Benchmark for C5H9N9O2S (P-1)

Volume. In the lab it is 10.03 Å³/atom (150 K, diffraction). Calculations give 9.56 Å³/atom with r²SCAN+rVV10.